formula	symmetry	case	method	remark	volume per atom [Å³ per atom]	measured
Sr2CaBN3	P4/mmm	-	r2SCAN	-	16.6	-
W2VS5Te	P3m1, #156	-	rVV10	-	19.5	-
C14H12N2O4	P-1, #2	at a pressure of 1.5 GPa	r²SCAN+D3(BJ)	doubtful: the cell's symmetry or starting geometry may have kept it from a lower structure	8.4	C14H12N2O4 (P-1) at ambient pressure: volume 9.58 Å³/atom (150 K, diffraction)
W3MoO12	Pmmm, #47	(010) biaxial strain, ε = +0.8%	PET-MAD-S 1.6 (machine-learned potential)	-	13.8	-